compound  symmetry  system  theory  remark  result  observed
BaSrMgReO6  F-43m  ε_[001] = +1.5%, uniaxial  DFT-PBE  -  total magnetic moment per atom 0.10 μ_B/atom  -
InTe  C2/m  -  PBE+D3(BJ)  -  bulk modulus 30 GPa  InTe (I4/mcm): bulk modulus 28.7 GPa (high-pressure diffraction)
Cs3HBr2  P-6m2  -  PET-MAD-S 1.6 (machine-learned potential)  -  formation energy -1.46 eV/atom  -
W6PtPd  P4/mmm  -  DFT-PBEsol  -  D(E) averaged from about 0.2 eV below to about 0.2 eV above E_F 0.809 states/eV per atom  -
Cu2O  Pn-3m  under 3 GPa  PBEsol+D3(BJ)  -  computed band gap 0.64 eV  Cu2O (Pn-3m) at ambient pressure: band gap 2.17 eV (0 K)
ordered Hf0.75Zr0.25O2  P-4m2  -  PET-OMat-S (machine-learned potential)  -  cell volume per atom 11.3 Å3/atom  -
Lu2TaNbO8  P2  -2.25% uniaxial strain along [100]  MACE-MPA-0+D3(BJ) (machine-learned potential)  -  cell volume per atom 11.7 Å3/atom  -
Cd3HgZn2Se6  Cm  -  Stillinger-Weber (force field)  -  bulk modulus 58 GPa  -
Fe3Co2Ni  Cmmm  -1.5% uniaxial strain along [100]  DFT-PBEsol  -  maximum first-shell Fe–neighbour separation r_max 3.093 Å; mean ε_trans 0.591 %  -
In2GaYN4  I-4  -  DFT-PBEsol  -  hole conductivity effective mass (directional harmonic mean) 2.551 m_e  -
AgAu5Sn2  Pm  -  MACE-MPA-0 (machine-learned potential)  doubtful: it relaxed to a cell whose proportions differ from the given one's by over 8%  minimum optical phonon frequency ω_min at the Γ point (imaginary modes negative) 16.09 cm⁻¹  -
BaSrBi  Imm2  (100) plane strained biaxially by -3.6%  DFT-PBE  -  cell volume per atom 41.1 Å3/atom  -
GaAlO3  R32  -  DFT-PBE  -  bulk modulus 215 GPa  -
Hf2NbO6  P-3m1  -  DFT-PBE  doubtful: it includes the strain energy of another functional's geometry  formation energy -3.07 eV/atom  -
ordered Sn1.5Ge1.5N4  R-3m  (0001) plane strained biaxially by +0.75%  DFT-PBEsol  -  lattice strain Δd/d_0 of the (0001) planes -0.307 %  -
Ba3HfTi2O9  Pmm2  -  DFT-r2SCAN  -  conduction-band effective mass 0.89 m_e  -
GaAl4P5  Imm2  -  PET-MAD-S 1.6+D3(BJ) (machine-learned potential)  -  cell volume per atom 20.2 Å3/atom  -
rock-salt SiC  Fm-3m  -  DFT-PBE  -  mass density 3.995 g cm⁻³; ⟨d_NN⟩ 2.027 Å; a 4.055 Å; shortest Si nearest-neighbor distance 2.027 Å  SiC (phase not stated): density 3.18 g/cm³ (ceramic, sintered)
Hg2Ga  P-62m  -  SevenNet-l3i5 (machine-learned potential)  without LO-TO splitting  ω_max(Γ) 75 cm⁻¹  -
PdAg3  I4/mmm  ε_[001] = +1.5%, uniaxial  EAM (force field)  -  E_strained − E_unstrained 0.620 meV/atom; σ (uniaxial, tension positive) 0.817 GPa  -
CoMo  R-3m  -  DFT-PBEsol  not the ground state; doubtful  spin polarisation near the Fermi level -3.17 %  -
MnS2  Pnnm  -  SevenNet-l3i5 (machine-learned potential)  -  cell volume per atom 14.2 Å3/atom  MnS2 (Pa-3): volume 18.76 Å³/atom (diffraction)
GeSi11  P3m1  -  rVV10  -  conduction-band effective mass 0.28 m_e  -
blue gold (AuIn2)  -  -  MS2  -  D(E) averaged from about 0.2 eV below to about 0.2 eV above E_F 0.323 states/eV per atom; Fermi-surface average of v_F 12.03 10⁵ m/s  -